DFT results

crystal & symmetry & system & observed & method & remark & result \\
\hline
Ag$_2$Ni$_3$Sn$_2$ & C2/m & +1.5% uniaxial strain parallel to [010] & - & PBE & - & lattice parameter a 11.89 Å; b 4.117 Å; c 5.393 Å; theoretical density 8.426 g/cc; mean distance to the closest neighbouring atom 2.592 Å; shortest Ag–neighbor distance in the first coordination shell 2.651 Å \\
α-BeSO$_4$ & - & under an applied pressure of 6 GPa & BeSO4 (tetragonal, I-4) at ambient pressure: a = 4.493, c = 6.894 Å, density 2.5 g/cm³ (298 K) & PBE & - & lattice parameter a 4.276 Å; c 6.945 Å; theoretical density 2.748 g/cc; mean distance to the closest neighbouring atom 1.501 Å; shortest S–neighbor distance in the first coordination shell 1.479 Å; d$_{max}$ from S to its first coordination shell 1.479 Å \\
hexagonal close-packed Ru & - & under an applied pressure of 16 GPa & Ru (hex, P63/mmc) at ambient pressure: a = 2.7 Å; Ru (hexagonal, P63/mmc) at ambient pressure: density 12.45 g/cm³ & PBEsol & - & lattice parameter a 2.654 Å; c 4.189 Å; theoretical density 13.14 g/cc; mean distance to the closest neighbouring atom 2.595 Å; shortest Ru–neighbor distance in the first coordination shell 2.595 Å; d$_{max}$ from Ru to its first coordination shell 2.654 Å \\
AgCuPdSn & Pm & +1.2% biaxial strain in the (100) plane & - & r2SCAN & - & lattice parameter a 4.955 Å; b 4.574 Å; c 5.807 Å; theoretical density 10.00 g/cc; mean distance to the closest neighbouring atom 2.766 Å; shortest Cu–neighbor distance in the first coordination shell 2.749 Å \\
V$_2$H & C2/m & +2% (001) biaxial strain & V2H (C2/m): a = 4.457, b = 3.002, c = 4.476 Å (powder, 300 K, on the paper's own axes) & PBEsol & - & lattice parameter a 4.467 Å; b 2.978 Å; c 4.320 Å; theoretical density 5.996 g/cc; mean distance to the closest neighbouring atom 1.775 Å; shortest V–neighbor distance in the first coordination shell 1.775 Å \\
MnCoNi2 & Pmmm & -2.4% biaxial strain in the (001) plane & - & PBEsol & not the ground state & lattice parameter a 2.410 Å; b 3.453 Å; c 5.010 Å; theoretical density 9.207 g/cc; mean distance to the closest neighbouring atom 2.410 Å; d$_{max}$ from Ni to its first coordination shell 2.553 Å \\
TiSe & Pnma & - & a = 6.462, b = 3.494, c = 6.222 Å (X-ray diffraction, on the paper's own axes) & PBEsol & - & lattice parameter a 6.400 Å; b 3.412 Å; c 6.178 Å; theoretical density 6.244 g/cc; mean distance to the closest neighbouring atom 2.513 Å \\
Cs2PbSnBr6 & P4/mmm & - & - & PBE & - & lattice parameter a 5.963 Å; c 11.92 Å; theoretical density 4.198 g/cc; mean distance to the closest neighbouring atom 3.209 Å \\
Sn$_3$S$_5$Se & P3m1 & +1.5% (0001) biaxial strain & - & PBE+D3(BJ) & - & lattice parameter a 3.752 Å; c 17.25 Å; theoretical density 4.702 g/cc; mean distance to the closest neighbouring atom 2.617 Å; shortest Sn–neighbor distance in the first coordination shell 2.604 Å; d$_{max}$ from Sn to its first coordination shell 2.701 Å \\
TiPt2NiSi4 & Pm & +1.6% biaxial strain in the (010) plane & - & PBE & - & lattice parameter a 5.615 Å; b 3.428 Å; c 6.235 Å; theoretical density 8.428 g/cc; mean distance to the closest neighbouring atom 2.431 Å; shortest Ni–neighbor distance in the first coordination shell 2.374 Å \\
In$_2$Ga$_2$SeTe$_3$ & Fmm2 & - & - & r2SCAN & - & lattice parameter a 7.063 Å; b 11.76 Å; c 11.63 Å; theoretical density 5.714 g/cc; mean distance to the closest neighbouring atom 2.857 Å; shortest In–neighbor distance in the first coordination shell 2.611 Å \\
AgCrO$_2$ & C2/m & -3% (100) biaxial strain & unstrained AgCrO2 (R-3m): density 6850 kg/m³ & PBEsol & - & lattice parameter a 5.062 Å; b 2.876 Å; c 6.242 Å; theoretical density 7.121 g/cc; mean distance to the closest neighbouring atom 1.982 Å; shortest Ag–neighbor distance in the first coordination shell 2.075 Å \\
Zn4InGaO7 & P63/mmc & +2.4% biaxial strain in the (0001) plane & unstrained Zn4InGaO7 ((1,4)-type, P63/mmc): a = 3.284, c = 32.89 Å & PBE & - & lattice parameter a 3.410 Å; c 32.69 Å; theoretical density 5.630 g/cc; mean distance to the closest neighbouring atom 2.004 Å; shortest Zn–neighbor distance in the first coordination shell 1.986 Å; d$_{max}$ from Zn to its first coordination shell 2.054 Å \\
wurtzite GaAs & - & +1.2% (0001) biaxial strain & unstrained GaAs (P63mc): a = 3.989, c = 6.564 Å (powder); unstrained GaAs (cubic, F-43m): density 5.32 g/cm³ (298 K) & PBE & - & lattice parameter a 4.098 Å; c 6.646 Å; theoretical density 4.969 g/cc; mean distance to the closest neighbouring atom 2.500 Å; shortest Ga–neighbor distance in the first coordination shell 2.500 Å; d$_{max}$ from Ga to its first coordination shell 2.505 Å \\
Au$_3$Ag$_3$Sn$_2$ & P4mm & under an applied pressure of 10 GPa & - & PBE & - & lattice parameter a 3.521 Å; c 11.68 Å; theoretical density 13.21 g/cc; mean distance to the closest neighbouring atom 2.848 Å; mean radius of the first coordination shell around the gold site 3.026 Å \\
fluorite ZrO$_2$ & - & under an applied pressure of 5 GPa & ZrO2 (cubic, Fm-3m) at ambient pressure: density 5.89 g/cm³ (single crystal); ZrO2 (fluorite, Fm-3m) at ambient pressure: a = 5.08 Å & PBE & - & lattice parameter a 5.084 Å; theoretical density 6.230 g/cc; mean distance to the closest neighbouring atom 2.201 Å; shortest O–neighbor distance in the first coordination shell 2.201 Å; d$_{max}$ from O to its first coordination shell 2.201 Å; volume strain ε$_V$ -2.011 % \\